Calculated properties

According to r2SCAN, monoclinic PbCu$_{2}$O$_{4}$H$_{2}$ (space group Cc) has a formation enthalpy of -0.86 eV/atom.
According to PBE, cubic BeB$_{5}$P$_{3}$ (space group P-43m) has a formation enthalpy of 0.01 eV/atom.
At the r²SCAN+D4 level, triclinic ordered PBr$_{0.5}$Cl$_{3.5}$ (space group P1) shows a formation enthalpy of -0.73 eV/atom.
According to LDA, cubic Al$_{2}$RuFe (space group Fm-3m) has a formation enthalpy of -0.48 eV/atom.
According to r2SCAN, monoclinic Ni$_{2}$MoTiB$_{2}$ (space group P2$_{1}$/m) has a formation enthalpy of -0.58 eV/atom.
At the r2SCAN level, thiospinel CuIr2S4 (space group Fd-3m) shows a formation enthalpy of -0.49 eV/atom.
At the r2SCAN level, Mo2RuH2 (space group P3m1) shows a formation enthalpy of 0.00 eV/atom.
In the lab, GaPd (P213) shows a formation enthalpy of -143 kJ/mol, or -0.742 eV per atom (give or take 0.024, by high-temperature direct synthesis calorimetry). At the PBE level, cubic GaPd (space group P2$_{1}$3) shows a formation enthalpy of -0.65 eV/atom.
At the r²SCAN+rVV10 level, YVO3 (space group Pnma) shows a formation enthalpy of -3.37 eV/atom.
According to PBE, orthorhombic KRbIBr (space group Pmmn) has a formation enthalpy of -1.60 eV/atom.
At the rev-vdW-DF2 level, AsOCl3 (space group P21/m) shows a formation enthalpy of -0.72 eV/atom.
At the r²SCAN+D4 level, AuTaCl7 (space group C2) (no spin) shows a formation enthalpy of -1.22 eV/atom.